DFT results

Crystal & Symmetry & System & Functional & Remark & Result & experimental value \\
\hline
ordered PbSe0.125Te0.875 & C2/m & -0.8% uniaxial strain parallel to [010] & DFT-LDA & - & reciprocal of the direction-averaged inverse hole effective mass 0.074 m0; E_strain 0.363 meV per atom; uniaxial stress σ (positive in tension) -0.463 GPa & - \\
InGaAl4As6 & C222 & +2.4% (001) biaxial strain, out-of-plane dimension fixed & DFT-LDA & - & reciprocal of the direction-averaged inverse hole effective mass 0.124 m0 & - \\
double perovskite LiLa2RuO6 & - & -2.25% (010) biaxial strain, out-of-plane dimension fixed & TPSS & - & reciprocal of the direction-averaged inverse hole effective mass 2.160 m0; largest atomic spin magnetic moment 1.900 μB & unstrained LiLa2RuO6 (P21/c): ordered moment 2.2 μB (for Ru, give or take 0.2, by neutron diffraction) \\
ordered Sn0.2Si0.8C & I-4m2 & +2.25% [110]/[001] shear strain & GGA-PBE & doubtful & reciprocal of the direction-averaged inverse hole effective mass 0.534 m0 & - \\